How well do first-principles methods describe C10H6N2O4Se2 (P21/c)?

Volume
- calculated, r2SCAN+rVV10: 11.55 Å³/atom
- measured: 12.38 Å³/atom (293 K, diffraction)